First-principles data

[PBEsol] BaPb5 (P6/mmm): DOS near EF (about ±0.2 eV) = 0.475 states/eV per atom
[r2SCAN] Y3InN2 (P63/mmc), 16 GPa: relative volume change = -10.96 %
[MS1] TaC2 (P6/mmm): formation enthalpy = 1.53 eV atom⁻¹
[PBEsol] Fe3AlSiGe (P4/nmm): mean atomic volume = 11.1 A^3/atom
[SevenNet-l3i5 (machine-learned potential)] Pd7Cu (I4/mmm): mean atomic volume = 15.1 A^3/atom
[r2SCAN] Ba2PbAl (R3m): formation enthalpy = -0.39 eV atom⁻¹
[PET-MAD-S 1.6 (machine-learned potential)] WTiS2Se2 (P3m1) (remark: doubtful: it includes the strain energy of another functional's geometry): formation enthalpy = -1.00 eV atom⁻¹
[LDA] TaTi2O6 (P312): DOS near EF (about ±0.2 eV) = 0.691 states/eV per atom, DOS spin polarization near EF = 30.55 %, maximum spin magnetic moment on a single atom = 0.268 Bohr magnetons
[r2SCAN] BeHg3S4 (R3m): mean atomic volume = 23.0 A^3/atom
[PBEsol] Rb5CuO2Te (P4/mmm) (remark: without LO-TO splitting): maximum zone-center phonon frequency (no LO-TO splitting) = 620 cm⁻¹
[PBEsol] Fe5Al6 (Immm), biaxial ε∥ = -0.5%, (010) plane: net magnetization = 0.39 μB/atom
[BLYP] Mn6Cu2In (Immm) (remark: not the ground state; doubtful): DOS near EF (about ±0.2 eV) = 0.778 states/eV per atom
[HSE06+D3(BJ)] AgHgS (Ima2): calculated E_gap = 1.70 eV
[vdW-DF3-opt1] NbSe (P63/mmc): DOS near EF (about ±0.2 eV) = 0.773 states/eV per atom, Fermi velocity averaged over the Fermi surface = 4.811 10⁵ m/s
[EAM (force field)] Ag5Cu (P4/mmm) (remark: without LO-TO splitting): maximum zone-center phonon frequency (no LO-TO splitting) = 192 cm⁻¹
[r2SCAN] Sc2Hg3Sb4 (P-43m), +2.4% strain applied along the [110] axis: conduction-band effective mass = 0.44 m_0
[r2SCAN] magnesium orthostannate (Cmc21): formation enthalpy = -2.46 eV atom⁻¹
[PBEsol] Co5Al7 (Amm2): DOS near EF (about ±0.4 eV) = 0.818 states/eV per atom, DOS spin polarization near EF = -10.89 %, maximum spin magnetic moment on a single atom = 0.317 Bohr magnetons
[rVV10] SiO2 (C2/m) (remark: doubtful: it includes the strain energy of another functional's geometry): formation enthalpy = -2.83 eV atom⁻¹; vs measured: SiO2 (α-quartz): formation enthalpy -910.7 kJ/mol (298 K, assessed for consistency with phase equilibria)
[PET-OMat-S (machine-learned potential)] MnCo2Al (Pm-3m): formation enthalpy = -0.34 eV atom⁻¹; vs measured: MnCo2Al (alloy, Pm-3m): formation enthalpy -110.4 kJ/mol (298 K, high-temperature direct synthesis calorimetry)
[r2SCAN] CsMg3CdAs3 (Pmm2): mean atomic volume = 27.2 A^3/atom
[SevenNet-l3i5 (machine-learned potential)] KTlZn2Bi2 (P-3m1) (remark: without LO-TO splitting): maximum zone-center phonon frequency (no LO-TO splitting) = 132 cm⁻¹
[PBEsol] K2GeBr6 (I4/m): conduction-band effective mass = 0.45 m_0
[r2SCAN] Ba3SiBr2 (Immm): unit-cell parameter a = 4.856 Å, lattice constant b = 6.702 Å, unit-cell parameter c = 14.54 Å, density ρ = 4.210 g/cm3, mean NN distance = 3.304 Å